Simulation summary

According to PBE+D3(BJ), Ge3C [P3m1] has an average volume per atom of 18 Å^3/atom.
According to DFT-PBEsol, BeCd4Se2Te3 [Cm] (-2% uniaxial strain along [001]) has an average volume per atom of 29 Å^3/atom.
At the PET-OMAD-S (machine-learned potential) level, alpha-MoB (biaxial ε_∥ = -0.8%, (001) plane) shows an average volume per atom of 10 Å^3/atom. Experimentally, unstrained MoB (I41/amd) has a volume of 10.23 Å³/atom (diffraction).
At the SevenNet-l3i5 (machine-learned potential) level, intermetallic CaIn2Al2 [Imm2] shows an average volume per atom of 25 Å^3/atom.
At the DFT-PBEsol level, SrTi2SnS6 [P4/mmm] (at 2 GPa) shows an average volume per atom of 20 Å^3/atom.
According to DFT-PBE, ordered Hf0.5Ti0.5C [R-3m] has an average volume per atom of 11 Å^3/atom.
According to PBEsol+U, manganese telluride (MnTe) [R-3m] has an average volume per atom of 25 Å^3/atom. In the lab, MnTe (P63/mmc) shows a volume of 26.62 Å³/atom (diffraction).
At the DFT-PBE level, ordered Ge0.1875Si0.8125 [Cm] ([100] axis strained uniaxially by +1%) shows an average volume per atom of 21 Å^3/atom.
At the DFT-PBEsol level, cubic BaTiO3 [Pm-3m] shows an average volume per atom of 13 Å^3/atom. Experiment gives BaTiO3 (Pm-3m) a volume of 12.86 Å³/atom (diffraction).
According to DFT-PBEsol, Al8BC5 [R-3m] ([0001] axis strained uniaxially by +1.6%) has an average volume per atom of 12 Å^3/atom.
At the DFT-PBEsol level, Pb3C2Ge [Imm2] shows an average volume per atom of 22 Å^3/atom.
According to PBE+D3(BJ), HfSnS4 [P2/m] has an average volume per atom of 22 Å^3/atom.
At the revPBE level, FePI [Pmn2_1] shows an average volume per atom of 19 Å^3/atom.
At the SevenNet-l3i5+D3(BJ) (machine-learned potential) level, 4H-SiC [P63mc] shows an average volume per atom of 10 Å^3/atom. As measured, SiC (R3m) has a volume of 10.35 Å³/atom (diffraction).
According to DFT-PBEsol, ruthenium cobalt silicide (RuCoSi2) [P4/mmm] (at a pressure of 12 GPa) has an average volume per atom of 11 Å^3/atom.
At the PBE+D3(BJ) level, molybdenum rhenium sulfide (MoReS4) [P-6m2] shows an average volume per atom of 17 Å^3/atom.
According to DFT (LDA), VW2N3 [P-6m2] has an average volume per atom of 9 Å^3/atom.
At the MACE-MPA-0 (machine-learned potential) level, orthorhombic ZnSiN2 [Pna21] shows an average volume per atom of 11 Å^3/atom.
According to CHGNet 0.3.0 (machine-learned potential), La3In4Ge [I4/mcm] has an average volume per atom of 29 Å^3/atom.
At the DFT-r2SCAN level, tantalum molybdenum vanadium carbide (Ta2MoVC4) [C2/m] (biaxial ε_∥ = -1%, (001) plane) shows an average volume per atom of 10 Å^3/atom.
According to MACE-MPA-0 (machine-learned potential), ordered In0.5Ga0.5P0.5As0.5 [P3m1] (biaxial ε_∥ = -1.6%, (0001) plane) has an average volume per atom of 25 Å^3/atom.
At the RPBE level, WC-type MoC (at a pressure of 3 GPa) shows an average volume per atom of 10 Å^3/atom.
According to MS2, D022 NbAl3 [I4/mmm] has an average volume per atom of 16 Å^3/atom.
At the optB88-vdW level, TaWS3Te [P3m1] shows an average volume per atom of 21 Å^3/atom.